Crystal; Space group; System; Theory; Remark; Result; experiment
AlLu₃O₆ (221); Cmc2₁, no. 36; -; r2SCAN meta-GGA; may be polar; surface formation energy 1.42 J m-2; -
VUAgO₆; P2₁/c, no. 14; N replacing O (N(O)); r²SCAN, against HSE06's band edges; -; "donor CTL below the CB minimum 2.52 eV; acceptor transition level of the dopant relative to the valence-band maximum 1.39 eV; distance of the deepest charge transition level from the closer band edge 1.39 eV"; -
La2Ir; R-3m; -; r2SCAN meta-GGA; -; "mass density 7.90 g cm⁻³; energy above the lowest-energy combination of other phases -19 meV/atom; electronic density of states at the Fermi level N(EF) 0.93 per eV per atom"; -
V₂Mg₄O₉ (101̄4); P3̄c1, no. 165; -; r2SCAN meta-GGA; -; surface formation energy 0.94 J m-2; -
SnBaN₂ (112̄3); R3̄m, no. 166; -; r2SCAN meta-GGA; -; ionisation energy 2.86 eV; -
ScLuSr₃O₆; Cmcm, no. 63; -; r2SCAN meta-GGA; -; calculated E_gap 3.33 eV; -
NiCrP2S6; P21; (010) surface; r²SCAN+rVV10; -; surface formation energy 0.15 J m-2; -
Li₃TeF; Pm3̄m, no. 221; -; HSE06 hybrid DFT; -; calculated E_gap 3.60 eV; -
WO₃ (tungstic oxide); P6, no. 168; -; r2SCAN meta-GGA; -; V/N 14.3 Å^3/atom; WO3 (P21/c): volume = 13.24 Å³/atom (diffraction)
Al₂Cd₂O₅; Cc, no. 9; -; r2SCAN meta-GGA; -; energy above the lowest-energy combination of other phases 62 meV/atom; -
NbTaC₂; P4/nmm, no. 129; -; DFT (PBEsol); -; net magnetization 0.00 μ_B/atom; -
InBeGeN₃; Cc, no. 9; -; HSE06 hybrid DFT; -; "calculated smallest direct gap 3.05 eV; calculated electronic band gap Eg with SOC included 3.04 eV"; -
ThAl₂BaO₆; P1̄, no. 2; -; HSE06 hybrid DFT; -; calculated smallest direct gap 5.64 eV; -
BaSr2Ca2Si2N6; C2/c; -; r2SCAN meta-GGA; -; "elastic shear modulus 42 GPa; Young's modulus E 108 GPa"; -
GeO₂ (germanium oxide); Pnma, no. 62; -; r2SCAN meta-GGA; -; "mass density 5.72 g cm⁻³; E_coh 4.90 eV/atom"; "GeO2 (amorphous): density = 3.629 g/cm³; GeO2 (tetragonal, P42/mnm): cohesive energy = 4.9919 eV per atom (0 K)"
CsCuSnS3; Pm; -; r²SCAN+rVV10; -; "mass density 4.25 g cm⁻³; energy above the lowest-energy combination of other phases 83 meV/atom; E_coh 3.64 eV/atom; electronic density of states at the Fermi level N(EF) 0.02 per eV per atom"; -
Cu12Sb4Se13; I-43m; -; r2SCAN meta-GGA; -; V/N 21.8 Å^3/atom; -
In2Ga3AlAs6; P1; (112) surface; r²SCAN+rVV10; -; surface formation energy 0.81 J m-2; -
Mg₃Ge₂O₉H₄; P31m, no. 157; -; derived from HSE06, and from the study of self-trapping (r²SCAN+rVV10, with the carrier's self-interaction removed), with any spin-orbit correction; -; calculated separation of the self-trapped hole level from the CBM (any SOC correction included in the gap) 2.48 eV; -
ZnCdBaAs₂; Cmme, no. 67; -; r²SCAN+rVV10; -; incompressibility 53 GPa; -
Au₂Pt₇Mn₃ (010); C222₁, no. 20; -; r2SCAN meta-GGA; -; workfunction 5.11 eV; -
Mn4OsPd27; Pm-3m; -; r2SCAN meta-GGA; -; incompressibility 181 GPa; -
Zn5I2O12; P312; -; the study of doping limits (r²SCAN, against HSE06's band edges); -; "p-type doping limit above the VBM 1.74 eV; n-type doping limit below the conduction band minimum 0.34 eV; minimum of the electron and hole doping limits 0.34 eV"; -
Zr15WN16; Cmmm; (110) surface; the study of adsorption in HSE06 (starting from r²SCAN's structures); -; "DFT-HSE06 adsorption energy of atomic hydrogen -0.98 eV; DFT-HSE06 adsorption energy of atomic nitrogen -0.66 eV; HSE06 adsorption energy difference ΔE_H* − ΔE_N* -0.32 eV"; -
SnY₄CsS₄; R3̄m, no. 166; -; r2SCAN meta-GGA; -; "mass density 4.71 g cm⁻³; energy above the lowest-energy combination of other phases 59 meV/atom; E_coh 5.12 eV/atom; electronic density of states at the Fermi level N(EF) 0.47 per eV per atom"; -
Be₃Tc; P6₃/mmc, no. 194; -; r2SCAN meta-GGA; -; incompressibility 172 GPa; -
GaLa₃O (100); Pm3̄m, no. 221; -; RPBE; on the La2O side of (100), next to Ga and La; "dissociation barrier of adsorbed N₂ (RPBE) 0.89 eV; DFT-RPBE energy of side-by-side N₂ dissociation products -2.79 eV"; -
Y2ScN3; P-3m1; -; r²SCANh; -; "calculated smallest direct gap 1.61 eV; mass density 5.43 g cm⁻³; energy above the lowest-energy combination of other phases 53 meV/atom"; -
Zr3ON; R-3; -; r2SCAN meta-GGA; -; "elastic shear modulus 112 GPa; Young's modulus E 283 GPa"; -
IrSc₂ThSrGeN; P4/nmm, no. 129; -; r2SCAN meta-GGA; -; net magnetization 0.00 μ_B/atom; -
TiSiN₂; Pmma, no. 51; -; HSE06 hybrid DFT; -; calculated E_gap 1.17 eV; -
Ru₃Zr₃SiP₂; P6̄2m, no. 189; -; r2SCAN meta-GGA; -; V/N 15.4 Å^3/atom; -